{"compound": "VGeW", "space_group": "I4mm", "method": "WC", "density of states within about 0.2 eV of the Fermi energy [states/eV per atom]": 0.989, "mean carrier speed at the Fermi energy [10⁵ m/s]": 3.297}
{"compound": "SnGe₃Si₂N₈", "space_group": "R3̄m", "method": "r2SCAN", "electron effective mass [mₑ]": 0.33}
{"compound": "Sr₄GeS₅", "space_group": "I4", "system": "at p = 1 GPa", "method": "HSE12s", "theoretical minimum direct energy gap [eV]": 3.434}
{"compound": "TaS2IBr", "space_group": "P-1", "method": "LDA", "remark": "doubtful: it includes the strain energy of another functional's geometry", "E_f [eV per atom]": -1.00}
{"compound": "Y4GeO8", "space_group": "C2/m", "method": "r2SCAN", "remark": "doubtful", "reciprocal of the direction-averaged inverse hole effective mass [mₑ]": 8.063}
{"compound": "Pb3Ge5", "space_group": "Pmm2", "method": "SevenNet-l3i5 (machine-learned potential)", "remark": "without LO-TO splitting", "maximum zone-center phonon frequency (no LO-TO splitting) [cm⁻¹]": 221}
{"compound": "GaAl₂As₃", "space_group": "C222₁", "method": "GFN1-xTB (tight binding)", "bulk modulus [GPa]": 63}
{"compound": "ZrTi3S8", "space_group": "R-3m", "method": "r²SCAN+rVV10", "remark": "doubtful: the gap is so narrow that the bands may be inverted", "reciprocal of the direction-averaged inverse hole effective mass [mₑ]": 0.260}
{"compound": "TaAuZn2", "space_group": "Fm-3m", "method": "SCAN+rVV10", "theoretical band gap Eg [eV]": 0.00}
{"compound": "AgMn2GaTe4", "space_group": "I-42m", "method": "mBJ", "theoretical band gap Eg [eV]": 1.61}
{"compound": "BiIn", "space_group": "P4/mmm", "method": "r2SCAN", "average volume per atom [Å3/atom]": 29.8, "experiment": "BiIn (P4/nmm): volume 29.88 Å³/atom (diffraction)"}
{"compound": "15R-SiC", "system": "-1.6% uniaxial deformation along [112̄0]", "method": "HSE06", "theoretical band gap Eg [eV]": 2.69, "experiment": "unstrained SiC (15R, R3m): band gap 3.0 eV (indirect)"}